Calculated properties

Al1 V3 (space group Pm$\bar{3}$n)
functional: PET-OMat-S (machine-learned potential)
ΔH$_{f}$: -0.14 eV per atom

BC8 Si, uniaxial strain ε = +1.5% along [001]
functional: SG4
calculated E$_{g}$: 0.00 eV
expt.: unstrained Si (BC8, Ia-3): band gap 0.03 eV (direct)

Bi1 In2 S6 Sb1 (space group Pmn2$_{1}$), (100) plane strained biaxially by +1.5%, remaining dimensions unchanged
functional: r²SCAN
E$_{strain}$: 2.009 meV atom⁻¹
mean in-plane normal stress in the tension-positive convention: 0.833 GPa

Ba3MgO4 (space group Cmmm)
functional: PBEsol+D3
ΔH$_{f}$: -2.60 eV per atom

Al1 B2 Ga1 N4 (space group Amm2)
functional: HSE06
ΔH$_{f}$: -0.85 eV per atom

Ga2 P2 Sr1 (space group P6$_{3}$/mmc)
functional: PBEsol
elastic tensor component C$_{44}$: 46.64 GPa
VRH Poisson's ratio: 0.215
longitudinal wave speed c$_{L}$ in a polycrystal: 5.402 km s⁻¹
polycrystalline transverse sound velocity: 3.255 km s⁻¹
Debye temperature from elastic wave velocities: 383.0 K

oP10-FeB$_{4}$
functional: r²SCAN
volume: 7.1 A^3/atom
expt.: volume 7.28 Å³/atom (diffraction)

YZr2Cu (space group P4mm)
functional: SCAN
density of states within about 0.2 eV of the Fermi energy: 0.943 states/eV per atom
average Fermi velocity: 2.487 10⁵ m/s

Ba2SnPb3O6 (space group P1)
functional: r²SCAN
volume: 21.7 A^3/atom

LiGaSe2 (space group I-42d)
functional: HISS
CBM effective mass: 0.26 m0

Mg1 Na2 Se4 Sn1 (space group I$\bar{4}$)
functional: PBEsol
calculated E$_{g}$: 1.65 eV

L12 Ni$_{3}$In, [001] axis strained by +2.4%, remaining dimensions unchanged
functional: LDA
net magnetic moment μ: 0.17 μ_B/atom

Cd2 Pb2 S3 Te1 (space group Cm), uniaxial strain ε = -0.8% along [010]
functional: r²SCAN
remark: doubtful: this method may have relaxed the cell to another structure than the given one
calculated E$_{g}$: 0.93 eV

PtS2 (space group Fd-3m)
functional: AM05
calculated minimum direct band gap: 1.338 eV

In2 S3 Sb2 Se3 (space group R3m), with the lattice vectors of Bi$_{2}$Sb$_{2}$S$_{3}$Se$_{3}$
functional: r²SCAN+D3(BJ)
lowest optical-branch frequency at the BZ center (negative for an imaginary mode): 10.99 cm^-1

Bi1 Cu1 S4 Ti1 (space group Imma), with the lattice vectors of CuBiHfS$_{4}$
functional: PBEsol
calculated E$_{g}$: 0.00 eV